Simulation summary

PBE0@PBE predicts that pyrochlore yttrium zirconate (-1.6% (001) biaxial strain) has a calculated bandgap of 5.25 eV. DFT (PBE) gives BaAg2ZrTe4 [Cmm2] a calculated minimum direct energy gap of 1.545 eV. PET-OMat-S (machine-learned potential) gives NbCrSi [P-62m] (+0.8% axial strain in the [11-20] direction) a volume of 14.2 Å³/atom. MACE-MPA-0+D3(BJ) (machine-learned potential) predicts that ordered W0.75Mo0.25S1.75Se0.25 [P3m1] (-0.5% axial strain in the [1-100] direction) has a volume of 18.1 Å³/atom. PBE+D3(BJ) gives BaSr2MgGe2O8 [P-3m1] an effective mass of electrons of 0.38 mₑ. DFT (PBEsol) predicts that TbYAl4 [P6/mmm] (+1.2% (11-20) biaxial strain) has a calculated bandgap of 0.00 eV. rev-vdW-DF2 predicts that Ti2SSe3 [P3m1] (on the lattice of Mo2SSe3) has an electronic density of states near the Fermi level (within about 0.2 eV) of 0.356 states/eV per atom. DFT (PBEsol) gives TiNbGe4 [F222] a volume of 16.2 Å³/atom. PET-OMat-S (machine-learned potential) predicts that ordered In0.25Ga0.25Al0.5Sb [P1] (ordered P1 structure with 54% unlike-atom pairs) has a volume of 31.7 Å³/atom. rev-vdW-DF2 gives SbBN2 [Pmmn] a crystallographic density D_x of 5.689 g/cc, a mean nearest-neighbour (NN) spacing of 1.637 Å, a unit cell dimension a of 2.712 Å, a length of lattice vector b of 4.784 Å, a c-axis length of 7.226 Å and a mean distance d_avg of the 3 nearest atoms from the Sb site of 2.308 Å. DFT (PBEsol) predicts that ordered CsPbCl1.5Br1.5 [P4mm] has a unit cell dimension a of 5.744 Å, a c-axis length of 11.62 Å, a crystallographic density D_x of 4.445 g/cc, a mean nearest-neighbour (NN) spacing of 3.033 Å, a smallest first-neighbour distance of cesium of 3.677 Å and a distance from Cs to its farthest first-shell neighbor of 4.148 Å. GLLB-SC gives Sr2PbMgNb2O9 [P-3m1] (P = 15 GPa) a calculated minimum direct energy gap of 5.363 eV. DFT (PBE) predicts that spinel GeFe2O4 has a total magnetic moment per atom of 1.14 Bohr magnetons per atom. DFT (LDA) gives a sheet of SnS2 (+0.75% biaxial strain in its plane) an ionization potential of 6.94 eV. DFT (PBEsol) gives monoclinic zirconium dioxide [P21/c] (+3% (001) biaxial strain) a calculated minimum direct energy gap of 3.550 eV. When unstrained ZrO2 (monoclinic, P21/c) is measured, the smallest direct gap is 5.3 eV (electron energy loss spectroscopy). hybrid DFT (HSE06) gives a sheet of GeSnSe4 an ionization potential of 6.24 eV. PET-OMAD-S (machine-learned potential) gives SnSi3C2Ge2 [Pmm2] (+1.5% uniaxial strain along [010]) (remark: doubtful: it relaxed to a cell whose proportions differ from the given one's by over 8%) a volume of 16.5 Å³/atom. DFT (PBE) predicts that hexagonal CsMgCl3 [P63/mmc] (+0.75% uniaxial strain along [0001]) has a volume of 30.2 Å³/atom. SevenNet-0 (machine-learned potential) gives InScO3 [R-3c] (remark: without LO-TO splitting) a highest Γ-point phonon frequency of 599 cm⁻¹. DFT (PBEsol) gives MnCoS [F-43m] an electronic density of states near the Fermi level (within about 0.2 eV) of 0.620 states/eV per atom, an average band velocity magnitude at E_F of 2.479 10⁵ m/s, a degree of spin polarisation around E_F of 99.53 % and a highest spin moment of any atom of 3.130 μB. GW (G₀W₀@LDA) gives HfTiO4 [P4/mmm] a calculated minimum direct energy gap of 2.821 eV. DFT (PBEsol) predicts that a sheet of Sn2SSe has a mean nearest-neighbour (NN) spacing of 2.626 Å, a geometric thickness (center to center of the outermost atoms) of 2.748 Å, a unit cell dimension a of 4.133 Å, a length of lattice vector b of 4.208 Å and a mean distance d_avg of the 3 nearest atoms from the Sn site of 2.758 Å. LDA (VWN) predicts that MoN (molybdenum mononitride) [P63/mmc] (+1% (0001) biaxial strain) has an electronic density of states near the Fermi level (within about 0.2 eV) of 0.410 states/eV per atom. DFT (PBEsol) gives RuCo3GeSi3 [R3] (P = 7.5 GPa) a volume of 11.2 Å³/atom.